Calculated properties

Within HSE12, Hf₂W₂N₃ (space group Imm2) is found to have a DOS within ~0.2 eV of E_F of 0.373 states/eV per atom.
In3As2 (space group P-3m1) was studied in PBEsol (remark: doubtful: the cell is unstable against strain in DFT), where its single-crystal elastic constant C11 equals 52.40 GPa, its single-crystal elastic constant C12 equals 77.75 GPa, its single-crystal elastic constant C13 equals 35.74 GPa, its single-crystal elastic constant C33 equals 40.43 GPa and its single-crystal elastic constant C44 equals 27.98 GPa.
TaTi2C2N (space group P3m1) was studied in HSE12+SOC, where its DOS within ~0.2 eV of E_F equals 0.237 states/eV per atom.
Within GW (G0W0 from HSE06), Zn6Te5Se (space group Cm) is found to have a calculated E_g of 2.25 eV.
Experimentally, BP (F-43m) has a smallest direct gap of 4.25 eV (film, photo- and electroreflectance). Within r2SCAN, zincblende BP (+2% [110] uniaxial strain) is found to have a calculated minimum direct band gap of 3.393 eV.
Within PBEsol, Ba₃As₂ (space group P3̄m1) is found to have a lowest zone-center optical phonon frequency (negative if imaginary) of 67.26 cm⁻¹.
Within PET-MAD-S 1.6 (machine-learned potential), Na2LiInBr2Cl4 (space group P1) is found to have an E_form of -1.75 eV atom⁻¹.
MgIr₂Sn₂ (space group P3̄m1) (biaxially strained by +1.5% in the (112̄0) plane, cell otherwise fixed) was studied in r2SCAN, where its average nearest-neighbor distance ⟨d_NN⟩ equals 2.719 Å, its minimum first-shell distance around Sn equals 2.707 Å and its distance from tin to the furthest atom in its first coordination sphere equals 2.808 Å.
CaFeOSe (space group P2₁) was studied in PBEsol (remark: doubtful), where its m_e* equals 4.51 m_e.
Within MACE-MPA-0 (machine-learned potential), Cr₃N₂ (space group R3̄m) (-2.4% strain along the [11̄00] axis, no transverse cell relaxation) is found to have an E(ε) − E(0) of 6.293 meV atom⁻¹ and an axial stress under uniaxial loading (tensile positive) of -10.02 GPa.
Within HSE06, Ta3Au2 (space group I4/mmm) is found to have a mean atomic volume of 17.5 Å3/atom.
Experimentally, CdV2O4 (Fd-3m) has a volume of 11.74 Å³/atom (diffraction). cubic spinel CdV₂O₄ was studied in r2SCAN+rVV10 (remark: not the ground state), where its mean atomic volume equals 11.5 Å3/atom.
Within PET-OMat-S (machine-learned potential), Sc₃FeO (space group Pm3̄m) (-1% (111) biaxial strain) is found to have a mean atomic volume of 17.2 Å3/atom.
NbIr (space group P4/mmm) (-1.5% [100] uniaxial strain) was studied in PBEsol, where its DOS within ~0.2 eV of E_F equals 0.828 states/eV per atom, its mean magnitude of the group velocity on the Fermi surface equals 6.195 10⁵ m/s, its E(ε) − E(0) equals 4.794 meV atom⁻¹ and its axial stress under uniaxial loading (tensile positive) equals -6.031 GPa.
TaRh2 (space group Cmcm) (-3.6% biaxial strain in the (010) plane) was studied in SevenNet-l3i5 (machine-learned potential) (remark: without LO-TO splitting), where its top zone-centre optical mode equals 226 cm⁻¹.
Within PBEsol, Ga₂AlPAs₂ (space group I4̄m2) (remark: without LO-TO splitting) is found to have a top zone-centre optical mode of 387 cm⁻¹.
Al₄PAs₂Sb (space group P4̄2m) was studied in GFN1-xTB (tight binding), where its single-crystal elastic constant C44 equals 35.77 GPa, its Poisson's ratio from the Hill-averaged bulk and shear moduli equals 0.339, its hardness (Vickers, empirical estimate) equals 3.830 GPa, its longitudinal sound speed in the polycrystalline material equals 5.226 km s⁻¹, its transverse acoustic velocity v_T in polycrystalline form equals 2.581 km s⁻¹ and its θ_D from elastic constants equals 306.1 K.
In the lab, unstrained Bi2Te1.5S1.5 (alloy, R-3m) shows a band gap of 0.2 eV (ARPES at 10-80 K). Bi4Te3S3 (space group Pmn21) (+2.25% shear strain between [010] and [100]) was studied in optB88-vdW, where its calculated minimum direct band gap equals 0.799 eV.
Experiment gives ZrO2 (P42/nmc) a volume of 11.13 Å³/atom (diffraction). ZrO₂ (space group P4₂/nmc) was studied in r2SCAN+D3(BJ), where its mean atomic volume equals 11.2 Å3/atom.
Within r2SCAN+SOC, W₂TaVC₄ (space group R3̄m) is found to have a DOS within ~0.2 eV of E_F of 0.472 states/eV per atom.
CaO₂ (space group Immm) was studied in HSE06+BSE, where its binding energy E_b of the lowest-energy direct exciton equals 2.142 eV.
Within PBEsol, GaAlSb₂ (space group R3m) (-1.2% (0001) biaxial strain) is found to have a calculated minimum direct band gap of 0.410 eV.
In₃GaP₃As (space group Amm2) was studied in r2SCANh, where its calculated minimum direct band gap equals 1.332 eV.
Within HSE06, Li₃RhO₄ (space group Cmmm) (remark: not the ground state) is found to have an E_form of -1.46 eV atom⁻¹.
Mo₄SiCN₂ (space group Pmm2) was studied in PET-OMat-S (machine-learned potential), where its mean atomic volume equals 11.5 Å3/atom.
Y₃CdAl₃Ge₂ (space group P6̄2m) was studied in PET-MAD-S 1.6 (machine-learned potential), where its Voigt–Reuss–Hill shear modulus equals 35.00 GPa, its Young's modulus (Voigt–Reuss–Hill average) equals 90.92 GPa, its single-crystal elastic constant C11 equals 108.4 GPa, its single-crystal elastic constant C12 equals 57.55 GPa, its single-crystal elastic constant C13 equals 52.73 GPa and its single-crystal elastic constant C33 equals 137.2 GPa.
Within SOGGA, CaMg₃H₄N₄ (space group P2) (remark: doubtful: the cell and its end members may not have kept one structure) is found to have an E_mix (ref. MgHN and CaHN, both Ama2) of 53.84 meV atom⁻¹.
Sc₄AsSbBi₂ (space group P2/m) was studied in r2SCAN (remark: without LO-TO splitting), where its top zone-centre optical mode equals 256 cm⁻¹.
SrZn₂O₃ (space group Immm) was studied in PBEsol, where its Voigt–Reuss–Hill shear modulus equals 57.91 GPa, its Young's modulus (Voigt–Reuss–Hill average) equals 151.3 GPa, its Poisson's ratio from the Hill-averaged bulk and shear moduli equals 0.307, its longitudinal sound speed in the polycrystalline material equals 5.878 km s⁻¹ and its transverse acoustic velocity v_T in polycrystalline form equals 3.105 km s⁻¹.
Within HSE06, Y₆BiO₁₂ (space group R3̄) (-1.5% (112̄0) biaxial strain) is found to have a mean atomic volume of 13.6 Å3/atom.
TiHfWC₃ (space group Imm2) was studied in PET-OMAD-S (machine-learned potential), where its bulk elastic modulus equals 269 GPa.
VNi₅ (space group P1̄) was studied in HSE06, where its calculated E_g equals 0.00 eV.